SrBiMnFeO₆ (R3)
functional: DFT-HSE06
calculated min. direct gap: 2.66 eV
calculated band-gap energy (incl. SOC): 2.43 eV

AgAu₄ (C2/m)
functional: DFT-r2SCAN
B_0: 143 GPa

bromide of Millon's base (Hg₂NBr)
functional: r2SCAN+rVV10 shifted to the HSE06 gap
calculated absorption onset energy minus bandgap: 1.01 eV
direct absorption onset at α = 10 μm⁻¹: 3.81 eV
α at 589 nm (direct transitions only): 0.00 per μm
ideal solar cell efficiency for a 0.5 μm thick absorber with direct absorption only: 2.8 %

Y₃Ni₁₉B₁₀ (C2/m)
functional: DFT-r2SCAN
average Bader volume per Y atom: 13.1 Å³
average Bader volume per Ni atom: 10.9 Å³
average Bader volume per B atom: 7.9 Å³

SrZrZn₄ (P6/mmm)
functional: DFT-r2SCAN
mean atomic volume: 20.8 A^3/atom

C₁₀H₁₇Br₂N₃ (P2₁)
functional: r2SCAN+rVV10
Pugh's ductility index (B/G): 2.02
longitudinal sound velocity v_L: 3.44 km/s
transverse elastic wave velocity v_t: 1.88 km/s
average speed of sound: 2.09 km/s
Debye temperature θ_D: 290 K
minimum lattice thermal conductivity: 0.87 W/mK

Li₃FeV(P₂O₇)₂ (P1)
functional: DFT-HSE06
calculated min. direct gap: 3.32 eV

Pt4Ag (Immm)
functional: DFT-r2SCAN
mean atomic volume: 15.6 A^3/atom

BaYSn₂ (P4/mmm)
functional: DFT-r2SCAN
worst-axis ρ_0λ: 27.9 ×10⁻¹⁶ Ω m²

Na₂BaPuCl₈ (P2/m)
functional: r2SCAN+U
E_VBM − E_VBM(opposite spin): 0.00 eV
energy of the other spin channel's band edge above the conduction band minimum: 1.06 eV

ScPdAg2 (Pmmn)
functional: DFT-r2SCAN
magnitude of the Pd quadrupole coupling constant: 233 MHz
Pd NQR frequency ν_NQR (highest line): 67.3 MHz
principal EFG component V_zz at the Ag site: -0.47 ×10²¹ V/m²
quadrupole asymmetry parameter for silver: 0.00

Cs₃VCl₆ (P2₁/c)
functional: r2SCAN+U+rVV10
on-site magnetic moment m_V: 1.76 μ_B

L12 Mn3Ge (Pm-3m)
functional: DFT-r2SCAN
mean net atomic charge of Mn from Bader analysis: 0.28 e
mean net atomic charge of Ge from Bader analysis: -0.84 e

Sc₃Mg₈ (R-3m)
functional: DFT-r2SCAN
magnetization M: 0.00 μB per atom

Co₂In₂O₇ (I4₁/amd)
functional: r2SCAN+U
ΔE_f: -1.36 eV per atom

ScNi₄B₄ (P4₂/nmc)
functional: DFT-r2SCAN
3d-projected local density of states at the Fermi level per eV per scandium atom: 0.81
3d-projected local density of states at the Fermi level per eV per nickel atom: 0.67
2p-projected local density of states at the Fermi level per eV per boron atom: 0.35

C4H4N2S2 (P21/c)
functional: r2SCAN+rVV10
mean atomic volume: 12.1 A^3/atom
experiment: volume 12.24 Å³/atom (100 K, diffraction)

MnGeON (P4/nmm)
functional: r2SCAN+rVV10
ΔE_f: -0.75 eV per atom

CaY₂GeC (P4/mmm)
functional: DFT-r2SCAN
volume-normalised absorption cross-section of a small spherical particle in water over 400–700 nm: 12 μm²/μm³
volume-normalised absorption cross-section of a small spherical particle in water over 700–1350 nm: 4.6 μm²/μm³

BaInPbH (P3m1)
functional: r2SCAN+rVV10
principal EFG component V_zz at the Ba site: 4.77 ×10²¹ V/m²
quadrupole asymmetry parameter for barium: 0.00
magnitude of the Ba quadrupole coupling constant: 27.2 MHz
Ba NQR frequency ν_NQR (highest line): 13.6 MHz
principal EFG component V_zz at the In site: 4.94 ×10²¹ V/m²
quadrupole asymmetry parameter for indium: 0.00

FeBe₁₂ (I4/mmm)
functional: DFT-r2SCAN
mean atomic volume: 8.1 A^3/atom

LaAgO₃ (R-3c)
functional: DFT-r2SCAN
mass density: 7.26 g/cm3

TiS (Pnma)
functional: DFT-r2SCAN
DOS at E_F: 0.44 per eV per atom

SrAuGe₃ (I4mm)
functional: DFT-r2SCAN
per-atom electron population of the occupied Au(5d) states: 9.6
DOS-weighted average of E − E_F over occupied Au 5d states: -5.57 eV
per-atom electron population of the occupied Ge(4s) states: 1.6
DOS-weighted average of E − E_F over occupied Ge 4s states: -8.50 eV
per-atom electron population of the occupied Ge(4p) states: 2.9
DOS-weighted average of E − E_F over occupied Ge 4p states: -3.55 eV

Ca3Co2Sn7 (Cmmm)
functional: DFT-r2SCAN
ΔE_f: -0.33 eV per atom

Sc₂Co₅CuB₂ (P4/mbm)
functional: DFT-r2SCAN
mean atomic volume: 11.0 A^3/atom

CsCd(NO₂)₃ (R3)
functional: DFT-r2SCAN
bandgap pressure coefficient α_P: -40.0 meV/GPa
calculated volume deformation potential of the band gap a_V: 1.40 eV
calculated direct band gap deformation potential ∂E_g,dir/∂ln V: 1.45 eV
bulk modulus B: 35.0 GPa

CaNi₂(AsO₄)₂ (R-3)
functional: r2SCAN+U shifted to the HSE06 gap
RI at 589 nm (polarization ⊥ c): 1.91
refractive index at 589 nm for light polarized along c: 1.90

ZrCuGe (Pnma)
functional: DFT-r2SCAN
per-atom electron population of the occupied Zr(4d) states: 3.2
DOS-weighted average of E − E_F over occupied Zr 4d states: -2.30 eV
per-atom electron population of the occupied Cu(3d) states: 9.7
DOS-weighted average of E − E_F over occupied Cu 3d states: -3.77 eV
per-atom electron population of the occupied Ge(4s) states: 1.4
DOS-weighted average of E − E_F over occupied Ge 4s states: -9.53 eV

SrRhGa2 (Pnma)
functional: DFT-r2SCAN
intensity reflection coefficient at 450 nm: 45 %
intensity reflection coefficient at 550 nm: 49 %
intensity reflection coefficient at 633 nm: 56 %
intensity reflection coefficient at 650 nm: 57 %

PdPtCuAg (R3m)
functional: DFT-r2SCAN
per-atom electron population of the occupied Pd(4d) states: 9.4
DOS-weighted average of E − E_F over occupied Pd 4d states: -2.46 eV
per-atom electron population of the occupied Pt(5d) states: 9.1
DOS-weighted average of E − E_F over occupied Pt 5d states: -3.13 eV
per-atom electron population of the occupied Cu(3d) states: 9.8
DOS-weighted average of E − E_F over occupied Cu 3d states: -2.13 eV

K₂BaPa₂O₇ (I4/mmm)
functional: r2SCAN + spin-orbit coupling
r²SCAN bandgap including SOC: 3.03 eV